First-principles data

We ran HSE03 on Ge$_2$H$_6$O$_2$Se in Cmcm (on the lattice of Ge2H6O2S) and found that its calculated bandgap energy is 3.59 eV.
We ran PBEsol on BeCu2PbTe4 in Fmm2 and found that its D$_{calc}$ is 6.556 g/cc and its mean distance to the closest neighbouring atom is 2.523 Å.
We ran PET-OMat-S (machine-learned potential) on Mn3Ga4 in Immm and found that its average volume per atom is 14.6 A^3/atom.
We ran OFR2 on Cs2SnCl4I2 in I4/mmm and found that its CBM effective mass is 0.40 m_e.
When Cd$_7$S$_3$Te$_4$ in R3m is calculated with HSE06, the calculated bandgap energy is 0.84 eV.
When CrTa$_2$HfC$_3$ in R3m (on the lattice of HfTa2NbC3) is calculated with r2SCAN, the total magnetic moment per atom is 0.29 μB per atom.
We ran HSE06 on Al$_2$TiLa$_3$O$_9$ in P$\bar{3}$m1 (at 3 GPa) and found that its total magnetic moment per atom is 0.07 μB per atom.
We ran PET-OMat-S (machine-learned potential) on Al$_7$NiRh$_2$Pt$_4$ in C2/m and found that its incompressibility is 167 GPa.
When SnSc$_2$ in P4/nmm is calculated with HSE06 (remark: doubtful: it includes the strain energy of another functional's geometry), the formation enthalpy is -0.69 eV/atom.
When C4H8Cl2N8Zn in P21/c (at 3 GPa) is calculated with LDA, the CBM effective mass is 2.26 m_e.
We ran PBEsol+DMFT on Ru$_7$Fe in Fm$\bar{3}$m and found that its maximum dynamically screened moment of a d shell in the paramagnetic state is 1.039 Bohr magnetons, its largest instantaneous d-electron local moment is 2.116 Bohr magnetons and its quasi-particle mass in units of the bare band mass is 1.506.
When ordered W$_{0.5}$Mo$_{0.5}$O$_3$ in P4/mmm is calculated with revTPSS, the density of states N(E) averaged over approximately E$_F$ ± 0.2 eV is 0.177 states/eV per atom.
When Pt$_3$Ir in Pm$\bar{3}$m is calculated with SevenNet-l3i5 (machine-learned potential), the average volume per atom is 15.4 A^3/atom.
When VSc$_2$AsO$_8$ in I$\bar{4}$ (+1% uniaxial strain along [001]) is calculated with r2SCAN, the calculated bandgap energy is 2.88 eV.
When Ir4Sb4SeS3 in R3 is calculated with HSE06, the formation enthalpy is -0.67 eV/atom.
As measured, unstrained C6H4BBrO2 (C2/c) has a volume of 12.09 Å³/atom (120 K, diffraction). When C$_6$H$_4$BBrO$_2$ in C2/c (-1.5% biaxial strain in the (001) plane) is calculated with r²SCAN+D3(BJ), the average volume per atom is 11.4 A^3/atom.
When TiTa4Hf5 in P4/mmm is calculated with PBEsol (remark: without LO-TO splitting), the maximum zone-center phonon frequency (no LO-TO splitting) is 194 1/cm.
When ordered In$_{0.625}$Ga$_{0.375}$Se in P3m1 (+1% uniaxial strain along [11-20]) is calculated with r²SCAN+D3(BJ), the strain-induced change in total energy is 0.589 meV/atom and the uniaxial stress (+ tensile, − compressive) is 0.686 GPa.
We ran LDA on WMnC$_2$ in P6$_3$/mmc and found that its average volume per atom is 9.0 A^3/atom.
We ran PBEsol on 4H-silver in P6$_3$/mmc (-2% uniaxial strain along [0001]) (remark: doubtful: the k-mesh, or the interpolation on it, may be too coarse) and found that its strain-induced change in total energy is 3.587 meV/atom and its uniaxial stress (+ tensile, − compressive) is -3.052 GPa.
We ran PBEsol+D3(BJ) on Ga$_2$ZnS$_2$TeSe in P1 (+1.6% uniaxial strain along [001], other dimensions held) and found that its calculated bandgap energy is 1.43 eV.
We ran r2SCAN on AlGa$_2$NiRu$_2$Ti$_3$ in Amm2 and found that its average volume per atom is 14.6 A^3/atom.
When V$_2$MgO$_5$ in Cmcm is calculated with PBEsol, the formation enthalpy is -2.54 eV/atom.
When MnPdHf in I4mm is calculated with PBEsol (remark: not the ground state), the C$_{12}$ is 132.2 GPa, the C$_{13}$ is 120.5 GPa, the C$_{33}$ is 206.8 GPa, the C$_{44}$ is 78.23 GPa, the largest local magnetic moment (spin contribution) is 3.243 Bohr magnetons and the Hill-averaged Poisson ratio is 0.330.
When Zn$_2$Cd$_2$KAs$_3$ in R$\bar{3}$m is calculated with r2SCAN (remark: doubtful: the gap is so narrow that the bands may be inverted), the CBM effective mass is 0.04 m_e.
When MoNb$_2$O$_8$ in Cmm2 (at 5 GPa) is calculated with PBEsol, the average volume per atom is 13.5 A^3/atom.
When perovskite yttrium scandate (+1% uniaxial strain along [100]) is calculated with r2SCAN, the longest Sc–neighbour distance in the first coordination sphere is 2.123 Å and the average strain perpendicular to the loading direction is -0.327 %.
When Ag$_2$BaSiO$_3$Se in Cmm2 (-1% biaxial strain in the (100) plane) is calculated with r2SCAN, the calculated bandgap energy is 0.80 eV.
We ran HSE06+D3 on C$_2$N$_2$Te$_2$ in P2$_1$2$_1$2$_1$ (at 2 GPa) and found that its a-axis lattice constant is 5.014 Å, its b lattice parameter is 6.318 Å, its c-axis lattice parameter is 16.34 Å, its D$_{calc}$ is 3.941 g/cc, its mean distance to the closest neighbouring atom is 1.458 Å and its smallest first-neighbour distance of carbon is 1.159 Å.
In experiments on unstrained YTaO4 (phase not stated), the optical gap is 5.0 eV (luminescence excitation spectrum). We ran PBEsol on yttrium tantalate (YTaO$_4$) in Cmc2$_1$ (+3% uniaxial strain along [001]) and found that its calculated bandgap energy is 3.52 eV.
We ran r2SCAN on HgPbSe$_2$ in P$\bar{3}$m1 and found that its D$_{calc}$ is 8.733 g/cc, its mean distance to the closest neighbouring atom is 2.956 Å, its a-axis lattice constant is 4.190 Å, its c-axis lattice parameter is 7.075 Å and its minimum nearest-neighbour distance for Pb is 3.085 Å.
We ran PET-OMAD-S (machine-learned potential) on Bi$_2$SnCu in I$\bar{4}$2d and found that its C$_{44}$ is 6.23 GPa, its Hill-averaged Poisson ratio is 0.463, its longitudinal sound velocity v$_l$ (polycrystalline) is 2.518 km s⁻¹, its polycrystalline shear wave velocity is 0.665 km s⁻¹ and its Debye temperature from elastic constants is 71.24 K.